{"formula": "RbGeCl3", "sg": "P21/m", "xc": "HSE06", "computed direct gap Eg^dir [eV]": 4.68, "measured": "optical gap 3.9 eV (powder, UV-visible absorption edge)"}
{"formula": "CaB2C2", "sg": "I4/mcm", "xc": "HSE06", "computed direct gap Eg^dir [eV]": 1.68}
{"formula": "RbScW2O8", "sg": "P-3m1", "xc": "HSE06", "computed direct gap Eg^dir [eV]": 5.89, "density [g cm⁻³]": 4.53}
{"formula": "ScSBr", "sg": "Cmcm", "xc": "HSE06", "computed direct gap Eg^dir [eV]": 3.28}
{"formula": "GaBrF", "sg": "P21/c", "xc": "HSE06", "computed direct gap Eg^dir [eV]": 4.88}
{"formula": "tetragonal BaSnF4", "xc": "HSE06", "computed direct gap Eg^dir [eV]": 4.62}
{"formula": "PdICl", "sg": "P21/c", "xc": "HSE06", "computed direct gap Eg^dir [eV]": 1.78}
{"formula": "SrV2O6", "sg": "C2/m", "xc": "HSE06", "computed direct gap Eg^dir [eV]": 4.63}